Calculated properties

## CdZn4S5 (Cm), neutral Cd interstitial, 30-atom cell
HSE06 results
computed widest band gap in the vicinity of the Fermi level: 1.696 eV
computed E_LUMO − E_HOMO: 1.409 eV
experimental value: CdZn4S5 (alloy, F-43m): band gap 3.25 eV (film, 190 nm, optical absorption)

## ordered Sn0.25Si0.25Ge0.5 (Pmm2), neutral tin-on-silicon antisite defect (site 3 of 3), 32 atoms/cell
r²SCANh results
computed widest band gap in the vicinity of the Fermi level: 0.500 eV
computed E_LUMO − E_HOMO: 0.500 eV

## La2HfZrO7 (Imma), neutral lanthanum vacancy (site 2 of 2), 44 atoms/cell
r2SCAN results
computed widest band gap in the vicinity of the Fermi level: 4.480 eV
computed E_LUMO − E_HOMO: 0.000 eV

## MgPb7Se8 (P-1), Sn substituting for Pb (site 3 of 4), 1 in 14
optPBE-vdW results
computed widest band gap in the vicinity of the Fermi level: 0.546 eV
computed E_LUMO − E_HOMO: 0.546 eV